Simulation summary

According to DFT-LDA, VFe2Al (space group Fm-3m) (-1% biaxial strain in the (001) plane) has a lowest zone-center optical phonon frequency (negative if imaginary) of 244.0 1/cm. At the PET-OMat-S (machine-learned potential) level, GaSc4C2Sb (space group No. 187) shows a shear modulus (VRH average) of 60.70 GPa, an E_Hill of 148.2 GPa, an elastic stiffness coefficient c11 of 183.3 GPa, an elastic stiffness coefficient c12 of 63.27 GPa, an elastic stiffness coefficient c13 of 28.11 GPa and an elastic stiffness coefficient c33 of 193.1 GPa. According to WC, Cu2SiSe3 (space group No. 8) (Cm order with 50% unlike pairs) has a density of states within about 0.4 eV of the Fermi energy of 0.288 states/eV per atom. At the DFT (PBEsol) level, AlCo3Mo2 (space group No. 65) shows a volume of 12.2 Å³ per atom. At the PET-OMAD-S (machine-learned potential) level, In7GaAs4Bi4 (space group No. 6) (-1% uniaxial strain along [010]) shows a volume of 31.9 Å³ per atom. At the DFT (PBEsol) level, PdTa4 (space group No. 87) (at 5 GPa) shows a density of states within about 0.2 eV of the Fermi energy of 0.871 states/eV per atom. At the r2SCAN meta-GGA level, MnAg2BaO4 (space group No. 23) shows a max. atomic spin moment ms of 2.708 μ_B. At the r2SCAN meta-GGA level, PbSr2Ba3O6 (space group No. 5) (on the lattice of Ba3Sr2CaO6) shows a conduction-band effective mass of 0.66 m0. At the HSE06 hybrid DFT level, CoWAs2 (space group P63/mmc) shows a lowest zone-center optical phonon frequency (negative if imaginary) of 95.43 1/cm. According to r2SCAN meta-GGA, Cs3AsS4 (space group No. 217) has a volume of 36.9 Å³ per atom. According to MS0, SnZrLi8O8 (space group No. 38) has a conduction-band effective mass of 0.72 m0. At the r2SCAN meta-GGA level, Co7Ti3 (space group No. 12) (at 10 GPa) shows a volume of 11.0 Å³ per atom. At the r2SCAN meta-GGA level, AgLi3Sr4Te4F4 (space group No. 121) (remark: doubtful) shows a directional harmonic mean hole mass ⟨1/mh*⟩⁻¹ of 0.614 m0. According to DFT (PBEsol), Cd2ScPd3 (space group P4/mmm) has an enthalpy of formation of -0.61 eV/atom. According to PET-OMat-S (machine-learned potential), TaCu4Al3 (space group P4/mmm) (remark: without LO-TO splitting) has a highest optical phonon frequency at Γ of 305 1/cm. According to DFT (PBEsol), PtSnSr2O6 (space group No. 225) has a bulk modulus of 163 GPa. At the MACE-MPA-0 (machine-learned potential) level, PdS (space group P63/mmc) (-2% biaxial strain in the (0001) plane) shows a strain-induced change in total energy of 1.899 meV atom⁻¹ and an average in-plane stress (σxx + σyy)/2 (tensile > 0) of -0.719 GPa. According to DFT-LDA, Ba6MgPbO2 (space group Fm-3m) (+1% biaxial strain in the (001) plane) has a volume of 31.5 Å³ per atom. At the r²SCAN+D3(BJ) level, C4H5N3O2 (space group No. 1) (+3% uniaxial strain along [100]) (remark: doubtful) shows a conduction-band effective mass of 2.58 m0. At the EAM (force field) level, PdNi2Co (space group No. 123) (-1% biaxial strain in the (001) plane) shows a volume of 12.1 Å³ per atom. At the HSE06 hybrid DFT level, Zn2BeMgSe4 (space group No. 5) shows a calculated E_gap of 3.16 eV. According to rSCAN, MnTlNaH6 (space group No. 216) (remark: not the ground state) has a conduction-band effective mass of 0.42 m0. At the DFT (PBEsol) level, BiLiCs2Cl6 (space group No. 225) shows a VRH Poisson's ratio of 0.281, a longitudinal sound speed in the polycrystalline material of 3.110 km s⁻¹, an isotropic aggregate VS of 1.717 km s⁻¹ and a θD from elastic constants of 185.7 K. According to r2SCAN meta-GGA, K5H4Cl (space group No. 166) has a calculated E_gap of 4.08 eV. At the MACE-MPA-0 (machine-learned potential) level, Sn3Zr6N2 (space group No. 12) shows a bulk modulus of 120 GPa. At the GFN1-xTB (tight binding) level, HgPb3Se4 (space group No. 1) (remark: doubtful) shows a shear modulus (VRH average) of 43.04 GPa, an E_Hill of 110.7 GPa, a VRH Poisson's ratio of 0.286, a longitudinal sound speed in the polycrystalline material of 3.930 km s⁻¹, an isotropic aggregate VS of 2.150 km s⁻¹ and a θD from elastic constants of 242.9 K. At the r2SCAN meta-GGA level, TcAg2F6 (space group No. 164) shows an a-axis lattice constant of 5.617 Å, a unit-cell parameter c of 4.211 Å, a ρ of 6.173 g/cm³ and a nearest-neighbor distance averaged over all atoms of 2.078 Å. At the r2SCAN meta-GGA level, Ni5IrTaTi (space group No. 25) (-1.5% biaxial strain in the (010) plane) shows an a-axis lattice constant of 3.594 Å, a lattice constant b of 3.765 Å, a unit-cell parameter c of 7.134 Å, a ρ of 12.29 g/cm³, a nearest-neighbor distance averaged over all atoms of 2.510 Å and a shortest Ir–neighbor distance in the first coordination shell of 2.532 Å. At the HSE06 hybrid DFT level, palmierite-type V2Sr3O8 (+2% biaxial strain in the (10-10) plane) shows an a-axis lattice constant of 5.592 Å, a unit-cell parameter c of 20.46 Å, a ρ of 4.347 g/cm³, a nearest-neighbor distance averaged over all atoms of 1.889 Å, a shortest O–neighbor distance in the first coordination shell of 1.688 Å and a maximum distance from O to its first-shell neighbors of 1.712 Å. Measurements on unstrained V2Sr3O8 (R-3m) find a = 5.619, c = 20.105 Å (powder, 295 K, combined X-ray and neutron Rietveld refinement). According to r2SCAN meta-GGA, Sc2Ca2O5 (space group No. 123) (remark: doubtful) has a directional harmonic mean hole mass ⟨1/mh*⟩⁻¹ of 1.166 m0. According to r2SCAN meta-GGA, Mg2Si (space group Pnma) (-0.8% uniaxial strain along [001]) has a density of states within about 0.4 eV of the Fermi energy of 0.157 states/eV per atom, a strain-induced change in total energy of 0.516 meV atom⁻¹ and a σ (uniaxial, tension positive) of -1.034 GPa. At the r2SCAN meta-GGA level, Zr2HfCo6Si6 (space group No. 12) (+3.6% shear strain between [010] and [001]) shows a density of states within about 0.4 eV of the Fermi energy of 0.505 states/eV per atom, a strain-induced change in total energy of 7.905 meV atom⁻¹ and a shear stress of 5.343 GPa.